Simulation summary

Q: What does MACE-MPA-0 (machine-learned potential) give for MgInAlO₄ [R3m]?
A: The elastic stiffness c44 is 72.90 GPa, the ν_VRH is 0.311, the polycrystalline longitudinal sound velocity is 7.163 km/s, the S-wave velocity of the polycrystalline material is 3.752 km/s and the Debye temperature ΘD from the average sound velocity is 553.0 K.

Task: estimate the PW91 result for Si₆Ge₅Sn [P3m1] (remark: doubtful: it includes the strain energy of another functional's geometry).
Answer: formation energy from the elements 0.08 eV/atom

Q: What does PET-OMat-S (machine-learned potential) give for K₃CuO₂ [Pn3̄m] (at a pressure of 4 GPa)?
A: The volume is 18.1 Å^3/atom.

Task: estimate the r2SCAN result for Th₃Si₂ [P4/mbm] (+1% isotropic strain within the (100) plane).
Answer: calculated bandgap 0.00 eV

Q: What does GFN1-xTB (tight binding) give for ordered W₀.₇₅Mo₀.₂₅Se₂ [P6̄m2] (+3% strain applied along the [112̄0] axis)?
A: The volume is 19.4 Å^3/atom.

Q: What does PBEsol give for AlCu [Pm3̄m]?
A: The electronic DOS in a window of about ±0.2 eV centered on the Fermi energy is 0.322 states/eV per atom, the average electron speed at the Fermi level is 8.945 10⁵ m/s and the ΔE relative to P1̄ is 69.21 meV/atom.

Task: estimate the revPBE result for Ga₂Al₂SnO₈ [C2/m].
Answer: calculated min. direct gap 2.286 eV

Measurements on HCl (Cmc21) at ambient pressure find a volume of 19.77 Å³/atom (diffraction).
Task: estimate the PET-OMat-S+D3(BJ) (machine-learned potential) result for hydrogen chloride (HCl) [I4mm] (at a pressure of 3 GPa).
Answer: volume 15.5 Å^3/atom

Q: What does PBE give for a sheet of SnO (-1.6% biaxial strain in its plane)?
A: The E_vac − E_VBM is 5.36 eV.

Task: estimate the revTPSS result for Ba2NbSnO6 [P4/mmm] (+0.8% biaxial strain in the (110) plane) (remark: doubtful).
Answer: electronic DOS in a window of about ±0.2 eV centered on the Fermi energy 0.127 states/eV per atom

Q: What does PBEsol give for AuZn [Fd-3m]?
A: The crystallographic density Dx is 13.98 g/cm3, the average nearest-neighbour interatomic distance is 2.725 Å, the lattice parameter a is 6.294 Å and the ⟨d⟩ from the Au site to its 8 NNs is 2.725 Å.

Q: What does PBE+D3(BJ) give for CdAl₂SiO₆ [P3̄m1]?
A: The volume is 10.9 Å^3/atom.

Q: What does LDA give for a 2D form of TiSnSSe₃ (uniaxial ε = +2% along the shortest lattice translation)?
A: The vacuum work function is 5.90 eV.

Task: estimate the LDA result for CdSiBi₂ [P4̄m2].
Answer: electronic DOS in a window of about ±0.2 eV centered on the Fermi energy 0.479 states/eV per atom

Q: What does HSE06 give for NaNO3 [R32] (+4.5% shear strain between [1-100] and [0001])?
A: The calculated min. direct gap is 5.368 eV.

Q: What does LDA give for Sr₂ZrHfS₆ [P3̄m1] (at a pressure of 4.5 GPa)?
A: The calculated bandgap is 0.00 eV.

Q: What does PBE give for Cd4S3Se [P3m1] (-1.5% biaxial strain in the (0001) plane)?
A: The direction-averaged hole mass mh (harmonic mean) is 0.312 m0, the total energy per atom referenced to zero strain is 3.773 meV/atom and the average in-plane stress (tensile positive) is -1.334 GPa.

Q: What does r2SCAN give for Al3GaO6 [Cm] (-1.5% biaxial strain in the (010) plane)?
A: The total energy per atom referenced to zero strain is 6.098 meV/atom and the average in-plane stress (tensile positive) is -6.829 GPa.

Q: What does PBE give for ZrTa2N3 [C2/m] (+1.5% uniaxial strain along [001], other dimensions held)?
A: The calculated bandgap is 0.00 eV.

Task: estimate the PBE result for HgSnSiO [R3m].
Answer: formation energy from the elements -0.14 eV/atom

Q: What does PBEsol give for cadmium metaarsenate (CdAs₂O₆) [P3̄1m]?
A: The low-frequency dielectric constant is 11.1.

Task: estimate the PET-OMAD-S (machine-learned potential) result for La₂ScGa₉ [P3̄m1].
Answer: elastic stiffness c44 45.06 GPa

Q: What does PBEsol give for InAlS3 [R3c] (-1% biaxial strain in the (0001) plane)?
A: The lattice parameter a is 6.239 Å, the c lattice constant is 16.93 Å, the crystallographic density Dx is 4.154 g/cm3, the average nearest-neighbour interatomic distance is 2.409 Å, the shortest S–X distance (X in the first shell) is 2.383 Å and the distance from S to its farthest first-shell neighbor is 2.676 Å.

Task: estimate the PBE result for ordered Ge₂.₅Si₀.₅N₄ [R3̄m] (+0.75% isotropic strain within the (112̄0) plane).
Answer: calculated min. direct gap 1.918 eV